First-principles data

Compound & Symmetry & Case & Method & Remark & Volume [Å3/atom] & experiment \\
\hline
Pb$_{3}$S$_{2}$Te & P6$_{3}$mc, #186 & - & DFT-PBEsol & - & 36.1 & - \\
FeCoPt & P6$_{3}$/mmc, #194 & at a pressure of 1.5 GPa & DFT (r2SCAN) & - & 12.9 & - \\
MoPt$_{3}$ & I4/mmm, #139 & - & DFT-PBEsol & - & 14.9 & - \\
Ti2V2C3 & R3m & -2% biaxial strain in the (0001) plane & GFN1-xTB (tight binding) & - & 9.8 & - \\
Mn3Co4Ge & P4/mmm & - & SevenNet-l3i5 (machine-learned potential) & doubtful: it relaxed to a cell whose proportions differ from the given one's by over 8% & 11.6 & - \\
Cu$_{4}$Ag$_{2}$PdIn$_{3}$Sn$_{2}$ & Pm, #6 & - & DFT-PBEsol & - & 19.0 & - \\
Au$_{3}$Cu$_{2}$ & P-3m1, #164 & [11-20] axis strained uniaxially by +1.2% & EAM (force field) & - & 16.0 & - \\
Ti6O & P-31m & -3.6% biaxial strain in the (11-20) plane & hybrid DFT (HSE06) & - & 14.4 & unstrained Ti6O (P-31m): volume = 15.43 Å³/atom (diffraction) \\
4H-SnS2 & P63mc & at 4 GPa & rev-vdW-DF2 & - & 21.0 & - \\
PtFe$_{4}$Ni$_{3}$ & C2, #5 & - & PET-OMat-S (machine-learned potential) & - & 12.0 & - \\
InB$_{7}$P$_{6}$As$_{2}$ & P3m1, #156 & (0001) in-plane biaxial strain of -1.6% & GFN1-xTB (tight binding) & - & 13.0 & - \\
La$_{2}$Co$_{4}$InGa$_{3}$ & P-4m2, #115 & - & DFT (r2SCAN) & - & 17.7 & - \\